Q: What does SevenNet-l3i5 (machine-learned potential) give for SrNiAuCd [R3m] (+3% biaxial strain in the (11-20) plane)?
A: The lowest q = 0 optical phonon frequency ν_opt (minus sign if imaginary) is 65.46 1/cm.

Task: estimate the r²SCAN+D4+SOC result for Cs3InP2 [Ibam].
Answer: cell volume per atom 37.8 Å³/atom
Measurements on Cs3InP2 (P-1) find a volume of 38.09 Å³/atom (diffraction).

Task: estimate the PBE0+SOC result for Ca3BaTe4 [P4/mmm].
Answer: theoretical Eg^dir 2.557 eV

Task: estimate the GGA-PBEsol result for CsRbSe2 [Pmc21] (remark: without LO-TO splitting).
Answer: ω_max(Γ) 251 1/cm

Task: estimate the GGA-PBEsol result for InNa2SbI5Br [P1] (remark: doubtful).
Answer: static dielectric constant 19.8

Q: What does HSE12s give for Ti6AlSiC4 [P-6m2]?
A: The theoretical bandgap energy is 0.00 eV.

Task: estimate the GGA-PBEsol result for CdHf5 [P4/mmm] (+1% [100] uniaxial strain).
Answer: cell volume per atom 21.3 Å³/atom

Q: What does GGA-PBEsol give for BAlPSb [R3m]?
A: The E_f is -0.07 eV/atom.

Task: estimate the LDA result for SrCsCO3F [P-6m2] (remark: doubtful: it includes the strain energy of another functional's geometry).
Answer: E_f -2.68 eV/atom

Q: What does PBEsol0 give for spinel nickel orthogermanate ((001)-plane biaxial strain: +1%)?
A: The lowest q = 0 optical phonon frequency ν_opt (minus sign if imaginary) is 166.4 1/cm.

Q: What does revPBE0 give for V2SrBa2O8 [R-3m] (remark: doubtful: the cell and its end members may not have kept one structure)?
A: The formation energy referenced to the R-3m phases of Ba3V2O8 and Sr3V2O8 is 12.19 meV per atom.

Task: estimate the r²SCAN+D3(BJ) result for Pt2NbTaS6Se2 [Cm] ((001)-plane biaxial strain: -4.5%).
Answer: mean density of states in a window of roughly ±0.4 eV centred on EF 0.342 states/eV per atom, E_strained − E_unstrained 29.48 meV per atom and average of the two in-plane principal stresses (tension taken as positive) -5.816 GPa